LaNbO<sub>4</sub> (lanthanum orthoniobate) in P-4m2, tetragonal by LDA -> volume 12 A^3/atom; vs measured: LaNbO4 (C2/c): volume = 13.95 Å³/atom (diffraction)
AlAs<sub>2</sub>Ga<sub>2</sub>P in Imm2, orthorhombic, uniaxial strain ε = -1.2% along [001] by GFN1-xTB (tight binding) -> volume 23 A^3/atom
NiSi<sub>2</sub> (nickel disilicide) in Fm-3m, cubic, uniaxial strain ε = +3% along [001] by PET-MAD-S 1.6 (machine-learned potential) -> volume 13 A^3/atom; vs measured: unstrained NiSi2 (Fm-3m): volume = 13.17 Å³/atom (diffraction)
orthorhombic TiNiSi in Pnma by PBEsol -> volume 13 A^3/atom; vs measured: volume = 13.19 Å³/atom (diffraction)
AgInO<sub>8</sub>Pt<sub>3</sub> in R3m, rhombohedral by MACE-MPA-0+D3(BJ) (machine-learned potential) -> volume 13 A^3/atom
O<sub>8</sub>SiTi<sub>3</sub> in C2/m, monoclinic by rigid-ion Morse (force field) -> volume 10 A^3/atom
InC in Fm-3m by SevenNet-l3i5 (machine-learned potential) -> volume 14 A^3/atom
ZrTi2MoN4 in R3m by PBEsol -> volume 10 A^3/atom
SnSiGe2O8 in P-1 by rigid-ion Morse (force field) -> volume 10 A^3/atom
LiMnO<sub>2</sub> (lithium manganese dioxide) in R3m, rhombohedral by PBE (remark: not the ground state) -> volume 10 A^3/atom; vs measured: LiMnO2 (Pmmn): volume = 9.17 Å³/atom (diffraction)
Ta<sub>3</sub>V in P2/m, monoclinic, (001)-plane biaxial strain: +0.8% by PBEsol -> volume 17 A^3/atom
alpha-stannous oxide in P4/nmm, tetragonal by LDA -> volume 17 A^3/atom; vs measured: volume = 17.46 Å³/atom (diffraction)
C<sub>2</sub>NbTi in P4/mmm, tetragonal, pressure: 1.5 GPa by PBE -> volume 11 A^3/atom
Al<sub>2</sub>Ca<sub>4</sub>Mn<sub>2</sub>O<sub>11</sub> in P4/mmm, tetragonal by PET-OMat-S (machine-learned potential) (remark: not the ground state) -> volume 11 A^3/atom
GeSn<sub>2</sub>Te<sub>3</sub> in P-3m1, trigonal by PET-OMat-S (machine-learned potential) -> volume 31 A^3/atom
Ag<sub>2</sub>Cu<sub>3</sub>NiSn<sub>2</sub> in Pm, monoclinic, uniaxial strain ε = +1% along [001] by MACE-MPA-0 (machine-learned potential) -> volume 16 A^3/atom
delafossite copper indium oxide in R-3m, rhombohedral, (11-20)-plane biaxial strain: -1.6% by SevenNet-l3i5 (machine-learned potential) -> volume 14 A^3/atom; vs measured: unstrained CuInO2 (R-3m): volume = 13.60 Å³/atom (diffraction)
CsO<sub>6</sub>Te<sub>2</sub> in Fd-3m, cubic by MACE-MPA-0 (machine-learned potential) -> volume 16 A^3/atom; vs measured: volume = 15.27 Å³/atom (233 K, diffraction)
GeMgMn in P4/nmm, tetragonal, uniaxial strain ε = -2.25% along [001] by PET-OMat-S (machine-learned potential) -> volume 16 A^3/atom; vs measured: unstrained GeMgMn (P4/nmm): volume = 17.21 Å³/atom (diffraction)
FeGa3 in P42/mnm by r2SCAN -> volume 16 A^3/atom; vs measured: volume = 16.07 Å³/atom (diffraction)
Li2Cd2NAs in R3m, at 15 GPa by PBEsol -> volume 14 A^3/atom
LaGd3S6 in P3m1 by MACE-MPA-0 (machine-learned potential) -> volume 25 A^3/atom
ordered Zr<sub>0.4</sub>Ti<sub>0.6</sub>N in R-3m, rhombohedral, (0001)-plane biaxial strain: +0.5% by AM05 -> volume 10 A^3/atom
tetragonal scheelite INaO<sub>4</sub> by LDA -> volume 13 A^3/atom; vs measured: volume = 14.18 Å³/atom (diffraction)
NbS<sub>4</sub>W in P-6m2, hexagonal by r2SCAN+rVV10 -> volume 19 A^3/atom
ordered Hf<sub>0.75</sub>Ti<sub>0.25</sub>O<sub>2</sub> in Immm, orthorhombic by LDA -> volume 11 A^3/atom
Ge<sub>2</sub>IrPt in Pmn2<sub>1</sub>, orthorhombic by PBEsol -> volume 16 A^3/atom
SnSi3O8 in R3m, at 5 GPa by PET-OMat-S (machine-learned potential) -> volume 19 A^3/atom
FeCo2 in C2/m, +3% biaxial strain in the (001) plane by PBEsol -> volume 11 A^3/atom
marcasite-type FeP2 in Pnnm, +3% biaxial strain in the (001) plane by MACE-MPA-0 (machine-learned potential) -> volume 13 A^3/atom
HfSe<sub>2</sub> (hafnium(IV) selenide) in Pa-3, cubic by PET-MAD-S 1.6+D3(BJ) (machine-learned potential) -> volume 23 A^3/atom
Cu<sub>2</sub>O<sub>4</sub>SnZn in P-3m1, trigonal by PBEsol -> volume 13 A^3/atom